Task: estimate the r2SCAN result for tetragonal BaSeS$_2$ (P$\bar{4}$2$_1$m, No. 113).
Answer: electronic permittivity by r2SCAN 6.31

Task: estimate the r2SCAN result for orthorhombic LiBiO$_2$ (lithium bismuth oxide) (Ibam, No. 72).
Answer: electronic permittivity by r2SCAN 4.75

Q: What does r2SCAN give for Mg3N2 (P-3m1)?
A: The electronic permittivity by r2SCAN is 5.01.

Task: estimate the r2SCAN result for ThRhBi (F-43m).
Answer: electronic permittivity by r2SCAN 20.20

Q: What does r2SCAN give for Sr2NH (R-3m)?
A: The electronic permittivity by r2SCAN is 5.08.

Task: estimate the r2SCAN result for antiperovskite Mg3AsN (Pm-3m).
Answer: electronic permittivity by r2SCAN 8.62

Q: What does r2SCAN give for rhombohedral ordered TlBr$_{0.5}$Cl$_{0.5}$ (R$\bar{3}$m, No. 166)?
A: The electronic permittivity by r2SCAN is 4.48.

Task: estimate the r2SCAN result for orthorhombic caesium dibromochloride (CsBr$_2$Cl) (Pnma, No. 62).
Answer: electronic permittivity by r2SCAN 3.33

Task: estimate the r2SCAN result for orthorhombic La$_2$Te$_2$S (Cmc2$_1$, No. 36).
Answer: electronic permittivity by r2SCAN 7.85

Task: estimate the r2SCAN result for monoclinic SrMgTaN$_3$ (strontium magnesium tantalum nitride) (Cc, No. 9).
Answer: electronic permittivity by r2SCAN 4.92

Task: estimate the r2SCAN result for monoclinic GaBO$_2$Te (C2, No. 5).
Answer: electronic permittivity by r2SCAN 5.28

Task: estimate the r2SCAN result for tetragonal tellurium(IV) oxide (TeO$_2$) (P4$_1$2$_1$2, No. 92).
Answer: electronic permittivity by r2SCAN 4.20
In the lab, TeO2 (P41212) shows an electronic permittivity of 5.38 (alpha, tetragonal paratellurite, single crystal, along c, 300 K, FT-IR reflectance).

Task: estimate the r2SCAN result for monoclinic RbMo2SbO8 (Cc).
Answer: electronic permittivity by r2SCAN 4.94

Q: What does r2SCAN give for monoclinic BST 50/50 (BaSrTi$_2$O$_6$) (Cm, No. 8)?
A: The electronic permittivity by r2SCAN is 5.51.
Experimentally, Ba0.5Sr0.5TiO3 (alloy, Pm-3m) has an electronic permittivity of 5.48 (298 K, square of refractive index, film deposited at 50% OMR, refractive index squared).

Task: estimate the r2SCAN result for rhombohedral NaTa(BO$_3$)$_2$ (R$\bar{3}$, No. 148).
Answer: electronic permittivity by r2SCAN 3.24

Task: estimate the r2SCAN result for trigonal molybdic oxide (MoO$_3$) (P31m, No. 157).
Answer: electronic permittivity by r2SCAN 4.76
In experiments on MoO3 (Pnma), the electronic permittivity is 5.31.

Task: estimate the r2SCAN result for MgGa2N2 (P63/mmc).
Answer: electronic permittivity by r2SCAN 6.58

Q: What does r2SCAN give for monoclinic Ca$_2$BN$_2$(N$_3$) (C2/m, No. 12)?
A: The electronic permittivity by r2SCAN is 3.23.

Task: estimate the r2SCAN result for monoclinic RbNaZnTe$_2$ (rubidium sodium zinc telluride) (C2/m, No. 12).
Answer: electronic permittivity by r2SCAN 4.28

Task: estimate the r2SCAN result for monoclinic PbZn(SCN)$_4$ (C2, No. 5).
Answer: electronic permittivity by r2SCAN 3.44

Task: estimate the r2SCAN result for monoclinic PbHgP$_2$Se$_6$ (P2$_1$, No. 4).
Answer: electronic permittivity by r2SCAN 7.57

Task: estimate the r2SCAN result for perovskite strontium metagermanate.
Answer: electronic permittivity by r2SCAN 4.28

Task: estimate the r2SCAN result for monoclinic CaLa$_2$O$_3$Te (C2/m, No. 12).
Answer: electronic permittivity by r2SCAN 5.17

Q: What does r2SCAN give for tetragonal LuBi$_2$O$_4$I (P4/mmm, No. 123)?
A: The electronic permittivity by r2SCAN is 6.03.